First-principles data

[GGA-PBE] Y2TaNbO8 in P1, 2 + 2 superlattice: orientationally averaged effective hole mass (harmonic average) = 1.920 m0
[DFT-LDA] TlPbI3 in Cmcm: orientationally averaged effective hole mass (harmonic average) = 0.528 m0
[PBE+D3(BJ)] ordered In0.5Ga0.5S, 2D form, bilayer, parallel stacking, S above a hollow site (remark: doubtful): electron affinity χ = 4.85 eV
[DFT-LDA] LiSc in P4/nmm, 4 + 4 superlattice: atomic volume = 20.5 Å^3/atom
[r2SCAN meta-GGA] BiScSe2Te, 2D form, bilayer, 180° twist, Te on top of Sc (remark: doubtful): electron affinity χ = 6.33 eV
[PET-OMat-S (machine-learned potential)] TaVNb2N4 in Pmm2, 1 + 1 superlattice: atomic volume = 10.5 Å^3/atom
[r2SCAN meta-GGA] InSbSe2Te, 2D form, bilayer, parallel stacking, Te over Se (remark: doubtful): ionization potential = 5.88 eV
[SevenNet-0 (machine-learned potential)] AlLu2LaO6 in No. 146: C44 = 59.50 GPa, highest Gamma-point phonon wavenumber of the calculated cell = 626.9 cm-1, Voigt-Reuss-Hill Poisson ratio ν_VRH = 0.325, longitudinal sound velocity vl (polycrystalline) = 5.505 km/s, transverse elastic wave velocity in the polycrystal = 2.806 km/s, elastic Debye temperature θD = 395.5 K
[PET-MAD-S 1.6 (machine-learned potential)] CdHgSTe in R3m: C44 = 13.63 GPa, highest Gamma-point phonon wavenumber of the calculated cell = 238.6 cm-1, Voigt-Reuss-Hill Poisson ratio ν_VRH = 0.355, longitudinal sound velocity vl (polycrystalline) = 3.192 km/s, transverse elastic wave velocity in the polycrystal = 1.515 km/s, elastic Debye temperature θD = 162.7 K
[PBE+D3(BJ)] BiSbS3, sheet, two layers, parallel, S over S: computed lowest direct band-gap energy E_dir = 0.935 eV
[GGA-PBE] AuPt in No. 123, 3:3 superlattice: density ρ = 19.44 g/cm3, mean nearest-neighbor separation = 2.818 angstrom, unit-cell parameter a = 2.838 angstrom, lattice parameter c = 12.47 angstrom, average distance from Pt to its 12 nearest neighbors = 2.834 angstrom, average distance from Au to its 12 nearest neighbors = 2.911 angstrom
[HSE06 hybrid DFT] HgPbTe2, 2D form, bilayer, parallel stacking, Te above a hollow site (remark: doubtful): electron affinity χ = 4.48 eV
[PW91] HgCuLi2Sb2 in No. 156, 1:1 superlattice: DOS within ~0.4 eV of EF = 0.281 states/eV per atom
[GGA-PBE] ordered CoNiSi1.5Ge0.5 in No. 6: DOS within ~0.4 eV of EF = 0.383 states/eV per atom
[r2SCAN meta-GGA] ordered HfSe0.5Te1.5 in No. 156: DOS within ~0.4 eV of EF = 0.199 states/eV per atom
[GGA-PBE] PbSnP2 in No. 10, 1:1 superlattice: atomic volume = 28.5 Å^3/atom
[PBE+D3(BJ)] InS (indium monosulfide), 2D form, 180°-twisted bilayer with S in the hollow position: bilayer binding energy = 0.285 J m⁻²
[optB88-vdW] MoZr2HfC2N2 in No. 6, 2:2 superlattice: atomic volume = 12.5 Å^3/atom
[PET-OMAD-S (machine-learned potential)] MoO3 in P4/nmm: atomic volume = 14.1 Å^3/atom [measured: MoO3 (Pnma): volume 12.69 Å³/atom (diffraction)]
[GGA-PBEsol] Al2Fe4WV in No. 123, 1:1 superlattice: largest local spin magnetic moment μ_spin = 0.232 Bohr magnetons
[r2SCAN+rVV10] FeBr2 (iron(II) bromide), 2D form, two monolayers in the same orientation, bromine above bromine: magnetic moment = 1.33 μ_B/atom
[MACE-MPA-0 (machine-learned potential)] NbZrTa2Si3Ge in No. 6, 1:1 superlattice: arithmetic mean of the Voigt and Reuss shear moduli = 65.04 GPa, modulus of elasticity (Hill average) = 169.6 GPa, highest Gamma-point phonon wavenumber of the calculated cell = 336.0 cm-1, Voigt-Reuss-Hill Poisson ratio ν_VRH = 0.304, longitudinal sound velocity vl (polycrystalline) = 5.153 km/s, transverse elastic wave velocity in the polycrystal = 2.735 km/s
[PBE+D3(BJ)] NbSSe, 2D form, bilayer, parallel stacking, Se over S (remark: doubtful): work function Φ = 5.87 eV
[DFT-LDA] Co2Pd2GeSi3 in Pm: DOS within ~0.4 eV of EF = 0.313 states/eV per atom